Simulation summary

orthorhombic HfSnO4 (Cmmm)
functional: DFT-PBEsol
volume: 12.4 Å³ per atom

rhombohedral LaNiCuGa (R3m)
functional: DFT-PBEsol
elastic constant C13: 57.05 GPa
elastic constant C33: 114.5 GPa
elastic constant C44: 24.12 GPa
Poisson's ratio (Hill average): 0.330
longitudinal speed of sound in a polycrystal: 4.220 km/s
transverse speed of sound in a polycrystal: 2.127 km/s

monoclinic ordered Ca2Zn0.5Cd0.5As2 (Cm)
functional: DFT-PBEsol
formation energy: -0.97 eV per atom

monoclinic SbP5 (Cm)
functional: HSE06+D3(BJ)
theoretical band gap: 0.71 eV

monoclinic ordered Na1.5Li0.5SrO2 (Cm), +1% (100) biaxial strain
functional: DFT-PBEsol
lowest optical phonon at the zone centre (negative if imaginary): 92.04 cm⁻¹
mean electronic relative permittivity: 3.430
long-wavelength refractive index (mean over directions): 1.852

orthorhombic ordered Mg0.8Zn0.2O (Immm), -2% (010) biaxial strain
functional: DFT (LDA)
energy relative to the unstrained cell: 8.536 meV/atom
mean in-plane stress, positive in tension: -7.832 GPa

hexagonal CdO (cadmium monoxide) (P63/mmc)
functional: DFT (LDA)
volume: 14.8 Å³ per atom
measured: CdO (Fm-3m): volume = 12.95 Å³/atom (diffraction)

MnCo2Ga3 (P4/mmm), -1.2% biaxial strain in the (110) plane
functional: DFT-HSE06
magnetic moment: 0.99 μB per atom

rhombohedral ordered Mg0.75Zn0.25S0.25Te0.75 (R3m)
functional: r²SCAN+D4
theoretical smallest direct gap: 2.010 eV

MgPt4PdSb (P4/mmm)
functional: DFT-r2SCAN
formation energy: -0.53 eV per atom

monoclinic Mg3ZnHg2O6 (Pm)
functional: DFT-PBEsol
transverse speed of sound in a polycrystal: 2.005 km/s
elastic Debye temperature: 296.2 K

cubic boron monophosphide, strained +4.5% in shear between [110] and [001]
functional: AM05
remark: without LO-TO splitting
highest zone-center phonon: 849 cm⁻¹
measured: unstrained BP (zinc blende, F-43m): highest zone-centre phonon = 794 cm⁻¹ (300 K, Raman scattering)

rhombohedral Li2YO6I (R-3)
functional: DFT-HSE06
theoretical band gap: 4.86 eV

monoclinic Li2BiSbS4 (P2/m)
functional: SevenNet-0 (machine-learned potential)
lowest optical phonon at the zone centre (negative if imaginary): -78.73 cm⁻¹

rhombohedral In6NP4As (R3), +1% (0001) biaxial strain
functional: SevenNet-l3i5+D3(BJ) (machine-learned potential)
volume: 24.1 Å³ per atom

LuInF4 (C2/c)
functional: DFT-PBEsol
lowest optical phonon at the zone centre (negative if imaginary): 35.50 cm⁻¹

Cd4HgS5 (R3m), at 8 GPa
functional: PET-OMat-S (machine-learned potential)
volume: 23.4 Å³ per atom

MgGaNO (Pca21)
functional: DFT-r2SCAN
lowest optical phonon at the zone centre (negative if imaginary): 139.4 cm⁻¹
mean electronic relative permittivity: 4.030
long-wavelength refractive index (mean over directions): 2.007

CaAsH (P21/m)
functional: DFT-HSE06
volume: 19.2 Å³ per atom

Ba3SrO3 (R3m)
functional: DFT-PBEsol
transverse speed of sound in a polycrystal: 1.569 km/s
elastic Debye temperature: 170.6 K

orthorhombic BeCd2O3 (Imm2), cell parameters taken from BeMg2O3
functional: DFT-PBEsol
remark: without LO-TO splitting
highest zone-center phonon: 1017 cm⁻¹

zinc-blende beryllium monosulfide (F-43m)
functional: DFT (LDA)
volume: 13.9 Å³ per atom

orthorhombic Sr3SiO (Imma)
functional: MACE-MPA-0 (machine-learned potential)
formation energy: -1.38 eV per atom

trigonal RbPtO6I (P312), cell parameters taken from KPtO6I
functional: DFT-PBEsol
static dielectric constant: 7.0

orthorhombic CaNiZn (Imma)
functional: AM05
remark: doubtful: it includes the strain energy of another functional's geometry
formation energy: -0.18 eV per atom

trigonal Rb2YScS4 (P-3m1)
functional: optB86b-vdW
hole mass (harmonic mean over directions): 0.646 m_e

orthorhombic SrCaAu2Zn (Imm2)
functional: DFT-HSE06
volume: 25.2 Å³ per atom

hexagonal MoSe2 (molybdenum(IV) selenide) (P-6m2)
functional: r²SCAN+rVV10
density: 6.231 g/cm³
mean distance to the nearest neighbour: 2.527 Å
lattice constant a: 3.302 Å
lattice constant c: 7.164 Å
mean distance from the Se site to its 3 nearest neighbours: 2.527 Å
measured: MoSe2 (hexagonal, P63/mmc): density = 6.9 g/cm³ (298 K)

trigonal SrMn2Sb2 (P-3m1), biaxially strained by +2% in the (0001) plane, cell otherwise fixed
functional: DFT-HSE06
remark: not the ground state; doubtful: it relaxed to a cell whose proportions differ from the given one's by over 8%
lowest optical phonon at the zone centre (negative if imaginary): 61.57 cm⁻¹

cubic Pd3In (Pm-3m), -1% uniaxial deformation along [001]
functional: PET-OMAD-S (machine-learned potential)
lowest optical phonon at the zone centre (negative if imaginary): 118.2 cm⁻¹

monoclinic Ga4Al2N4SbP (Cm), +3% (100) biaxial strain
functional: DFT-r2SCAN
lattice constant a: 5.944 Å
lattice constant b: 10.69 Å
lattice constant c: 6.166 Å
density: 4.896 g/cm³
mean distance to the nearest neighbour: 2.056 Å
shortest distance from N to its first shell of neighbours: 1.945 Å

RbBrF2 (P63/mmc), +2% biaxial strain in the (0001) plane, other dimensions held
functional: DFT-PBEsol
theoretical smallest direct gap: 2.831 eV